First-principles data

We ran r²SCAN+rVV10 on SnGe6Se3Te4 (space group R3m) (under biaxial strain of +0.75% in the (0001) plane) and found that its lattice constant a is 4.139 angstrom, its c is 73.73 angstrom, its mass density is 5.928 g/cm3, its mean distance to the closest neighbouring atom is 2.787 angstrom, its minimum first-shell coordination distance d_min of Se is 2.693 angstrom and its largest Se–ligand distance in the first coordination shell is 3.106 angstrom. When ZrTiSe4 (space group P2/m) (under biaxial strain of -2% in the (001) plane) is calculated with r²SCAN+D3(BJ), the lattice constant a is 5.966 angstrom, the lattice constant b is 3.596 angstrom, the c is 6.400 angstrom, the mass density is 5.503 g/cm3, the mean distance to the closest neighbouring atom is 2.580 angstrom and the minimum first-shell coordination distance d_min of Zr is 2.655 angstrom. We ran PBEsol on Pr2O3 (space group P-3m1) and found that its lattice constant a is 3.780 angstrom, its c is 5.858 angstrom, its mass density is 7.554 g/cm3, its mean distance to the closest neighbouring atom is 2.342 angstrom, its minimum first-shell coordination distance d_min of O is 2.277 angstrom and its largest O–ligand distance in the first coordination shell is 2.604 angstrom. Experiment gives it a = 3.854, c = 6.007 Å (powder X-ray diffraction) and a density of 6.88 g/cm³ (trigonal). When Ba4TiRuO8 (space group Cmmm) (uniaxially strained by -1.5% along [010]) is calculated with HSE06, the lattice constant a is 5.714 angstrom, the lattice constant b is 12.98 angstrom, the c is 5.711 angstrom, the mass density is 6.476 g/cm3, the mean distance to the closest neighbouring atom is 2.173 angstrom and the minimum first-shell coordination distance d_min of Ba is 2.684 angstrom. When ZrTi7N4 (space group Amm2) (uniaxially strained by +2.4% along [100]) is calculated with r²SCAN, the lattice constant a is 6.276 angstrom, the lattice constant b is 6.966 angstrom, the c is 7.132 angstrom, the mass density is 5.137 g/cm3, the mean distance to the closest neighbouring atom is 2.081 angstrom and the minimum first-shell coordination distance d_min of N is 2.031 angstrom. We ran PBEsol on Fe7Co (space group R-3m) and found that its lattice constant a is 3.953 angstrom, its c is 19.38 angstrom, its mass density is 8.547 g/cm3 and its mean distance to the closest neighbouring atom is 2.420 angstrom. We ran PBEsol on BiSbTe3 (space group C2/m) and found that its lattice constant a is 19.22 angstrom, its lattice constant b is 4.331 angstrom, its c is 7.811 angstrom, its mass density is 7.352 g/cm3, its mean distance to the closest neighbouring atom is 2.971 angstrom and its lattice parameter β (conventional cell) is 97.49 deg. When Fe7Ir (space group I4/mmm) is calculated with PBEsol, the lattice constant a is 4.020 angstrom, the c is 11.44 angstrom, the mass density is 10.48 g/cm3 and the mean distance to the closest neighbouring atom is 2.452 angstrom. We ran r²SCAN on Pd2Cu13 (space group P-1) (+1.5% biaxial strain in the (001) plane) and found that its lattice constant a is 5.806 angstrom, its lattice constant b is 5.856 angstrom, its c is 6.285 angstrom, its mass density is 9.513 g/cm3, its mean distance to the closest neighbouring atom is 2.513 angstrom and its minimum first-shell coordination distance d_min of Cu is 2.499 angstrom. When LiVSe2 (space group R3m) (under biaxial strain of +0.75% in the (0001) plane) is calculated with HSE06, the lattice constant a is 3.401 angstrom, the c is 20.05 angstrom, the mass density is 5.356 g/cm3, the mean distance to the closest neighbouring atom is 2.523 angstrom, the minimum first-shell coordination distance d_min of V is 2.489 angstrom and the largest V–ligand distance in the first coordination shell is 2.496 angstrom. When Mg2AgF5 (space group Cmcm) is calculated with HSE06, the lattice constant a is 3.896 angstrom, the lattice constant b is 10.32 angstrom, the c is 10.10 angstrom, the mass density is 4.114 g/cm3, the mean distance to the closest neighbouring atom is 2.040 angstrom and the minimum first-shell coordination distance d_min of Ag is 2.417 angstrom. We ran r²SCAN on Ge6SiC (space group P3m1) (-2.4% biaxial strain in the (0001) plane) and found that its lattice constant a is 3.722 angstrom, its c is 12.65 angstrom, its mass density is 5.207 g/cm3, its mean distance to the closest neighbouring atom is 2.239 angstrom, its minimum first-shell coordination distance d_min of C is 1.988 angstrom and its largest C–ligand distance in the first coordination shell is 1.988 angstrom. We ran HSE06+D3 on C2H8FN4O4P (space group Cc) (uniaxially strained by -1% along [001]) and found that its lattice constant a is 6.573 angstrom, its lattice constant b is 6.979 angstrom, its c is 16.17 angstrom, its mass density is 1.823 g/cm3, its mean distance to the closest neighbouring atom is 1.151 angstrom and its minimum first-shell coordination distance d_min of F is 1.572 angstrom. When C2H8FN4O4P (Cc) is measured, a = 6.657, b = 6.995, c = 16.288 Å (single crystal, 119.8 K, single-crystal X-ray diffraction, on the paper's own axes). When BeCuGaSe3 (space group Cc) (under biaxial strain of -0.5% in the (001) plane) is calculated with HSE06, the lattice constant a is 6.647 angstrom, the lattice constant b is 11.52 angstrom, the c is 6.687 angstrom, the mass density is 5.212 g/cm3, the mean distance to the closest neighbouring atom is 2.276 angstrom and the minimum first-shell coordination distance d_min of Be is 2.188 angstrom. When ZrMoCN (space group R3m) (at 6 GPa) is calculated with r²SCAN, the lattice constant a is 3.162 angstrom, the c is 15.40 angstrom, the mass density is 7.967 g/cm3, the mean distance to the closest neighbouring atom is 2.200 angstrom, the minimum first-shell coordination distance d_min of Zr is 2.257 angstrom and the largest Zr–ligand distance in the first coordination shell is 2.258 angstrom. When Ag4WO5 (space group I4/m) (under biaxial strain of +2% in the (001) plane) is calculated with r²SCAN, the lattice constant a is 8.676 angstrom, the c is 3.791 angstrom, the mass density is 8.093 g/cm3, the mean distance to the closest neighbouring atom is 2.079 angstrom, the minimum first-shell coordination distance d_min of O is 1.895 angstrom and the largest O–ligand distance in the first coordination shell is 1.935 angstrom.